Simulation summary

With PET-OMat-S (machine-learned potential), we obtain for the Zr-Ti-Zn-In compound Zr5TiZn2In4 (No. 139) a bulk modulus of 92 GPa.
With HSE06 hybrid DFT, we obtain for the sodium terbium oxide NaTbO2 (No. 141) (+0.5% equibiaxial strain in (001)) a theoretical band gap of 4.62 eV.
Calculations on SiSn (No. 186) with r2SCAN+D3(BJ)+SOC yield a theoretical band gap of 0.58 eV.
With optB86b-vdW, we obtain for the Cd-Y-Ag compound CdY2Ag (No. 123) (+2.4% equibiaxial strain in (001)) a density of states within about 0.2 eV of the Fermi level of 0.946 states/eV per atom, a mean Fermi velocity of 3.048 10⁵ m/s and a mean in-plane stress, positive in tension of 2.031 GPa.
With PBEsol+SOC, we obtain for the Zr-Cu-Zn compound ZrCu2Zn (No. 225) a volume of 14.3 Å³/atom. Experiment gives it a volume of 14.75 Å³/atom (diffraction).
Calculations on the rubidium potassium bromide RbKBr2 (No. 225) with HSE06 hybrid DFT (remark: without LO-TO splitting) yield a top optical phonon of 83 cm-1.
With HSE12s, we obtain for MoVS2Se2 (No. 156) (at a pressure of 1 GPa) a net moment of 0.17 μB/atom.
Calculations on the Ga-Au-Bi compound GaAuBi2 (No. 160) with SevenNet-l3i5 (machine-learned potential) yield a lowest optical phonon at the zone centre (negative if imaginary) of 11.63 cm⁻¹.
With DFT-LDA, we obtain for RbNaGe2H6 (No. 6) (at the lattice parameters of KNaGe2H6) a theoretical band gap of 2.04 eV.
Calculations on Cs2KMoBrF5 (No. 107) (-1.5% equibiaxial strain in (001)) with r2SCAN+D3(BJ)-ATM yield a theoretical band gap of 2.67 eV.
With MS-B86bl, we obtain for HgZn3STe3 (No. 156) a volume of 28.2 Å³/atom.
Calculations on Hg4CdSe2Te3 (Imm2) with Stillinger-Weber (force field) (remark: without LO-TO splitting) yield a top optical phonon of 229 cm-1.